Al4 Co1 Ni1 Pt2 (space group Cmmm) by PBEsol -> average volume per atom 12.9 Å³ per atom
Cd3 S1 Te4 Zn2 (space group Cm), -3.6% biaxial strain parallel to (010) by HISS -> average volume per atom 28.8 Å³ per atom
Ga3B2NAs4 (space group R3m) by PET-MAD-S 1.6 (machine-learned potential) -> average volume per atom 16.6 Å³ per atom
K1 Na1 S1 (space group P6$_3$/mmc) by LDA (remark: doubtful: it relaxed to a cell whose proportions differ from the given one's by over 8%) -> average volume per atom 23.1 Å³ per atom
WMo2Cr (space group F-43m), -0.75% biaxial strain in the (001) plane by LAK -> average volume per atom 15.0 Å³ per atom
Al1 B1 N2 (space group Cm) by LDA -> average volume per atom 8.8 Å³ per atom
CsGaF4 (space group P4/mmm) by PET-MAD-S 1.6+D3(BJ) (machine-learned potential) -> average volume per atom 16.0 Å³ per atom
SnTi2Se6 (space group C2/m) by LDA -> average volume per atom 22.3 Å³ per atom
Cd3 Mg1 S2 Se2 (space group R3m) by MACE-MPA-0 (machine-learned potential) -> average volume per atom 21.6 Å³ per atom
zircon-type hafnium silicate by PBEsol -> average volume per atom 10.7 Å³ per atom; vs experimental value: volume 10.73 Å³/atom (diffraction)
S4 W1 Zr1 (space group P$\bar{6}$m2) by vdW-DF-cx -> average volume per atom 19.4 Å³ per atom
Hf1 P2 Sc1 (space group C2/m) by r2SCAN -> average volume per atom 18.2 Å³ per atom
zinc-blende cadmium telluride (space group F$\bar{4}$3m) by optB88-vdW -> average volume per atom 35.4 Å³ per atom; vs experimental value: volume 34.01 Å³/atom (diffraction)
B2 N1 P1 (space group P$\bar{4}$m2), +1.5% biaxial strain parallel to (110) by r2SCAN -> average volume per atom 8.8 Å³ per atom
Rh1 Ru1 Sn1 Zn1 (space group F$\bar{4}$3m) by SOGGA11 -> average volume per atom 15.5 Å³ per atom
BaSiF (space group R-3m) by vdW-DF3-opt2 -> average volume per atom 23.0 Å³ per atom
In1 P1 Y2 (space group R$\bar{3}$m) by LAK -> average volume per atom 27.3 Å³ per atom
Ge2 S6 Sn1 (space group C2/c) by r2SCAN -> average volume per atom 25.3 Å³ per atom
Cd1 Cs1 F4 Tl1 (space group I4mm) by WC -> average volume per atom 19.8 Å³ per atom
Cd2 Cs1 Rb1 Sb2 (space group P4mm) by PET-MAD-S 1.6 (machine-learned potential) -> average volume per atom 35.7 Å³ per atom
Ca4 Nb2 O9 (space group P6$_3$/m) by SevenNet-l3i5+D3(BJ) (machine-learned potential) -> average volume per atom 14.0 Å³ per atom
Ag3 Sc2 (space group I4/mmm), at 5 GPa by r2SCAN -> average volume per atom 18.3 Å³ per atom
Al3 As1 Ga1 P3 (space group P3m1) by r2SCAN -> average volume per atom 21.1 Å³ per atom
MoAlN2 (space group I41/amd) by PBEsol -> average volume per atom 9.2 Å³ per atom
Ge1 Si3 Ti4 Y4 (space group I4mm) by PBEsol -> average volume per atom 20.1 Å³ per atom
Nb1 Ta1 V1 (space group I4mm) by PBEsol -> average volume per atom 16.1 Å³ per atom
As2 Y1 Zr1 (space group R$\bar{3}$m) by r2SCAN -> average volume per atom 22.2 Å³ per atom
Ba2 Mn1 O6 Te1 (space group Fm$\bar{3}$m) by BEEF-vdW (remark: not the ground state) -> average volume per atom 14.4 Å³ per atom; vs experimental value: volume 13.84 Å³/atom (100 K, diffraction)
Nb2TaC3 (space group Immm) by r2SCAN+SOC -> average volume per atom 11.2 Å³ per atom
Mo1 Ni2 P2 (space group P$\bar{3}$m1) by WC -> average volume per atom 12.9 Å³ per atom
Br1 Cl3 K1 Na2 Tl1 (space group Pm) by PBEsol -> average volume per atom 27.4 Å³ per atom
C1 O5 Zr6 (space group P4/mmm) by SevenNet-l3i5 (machine-learned potential) -> average volume per atom 13.3 Å³ per atom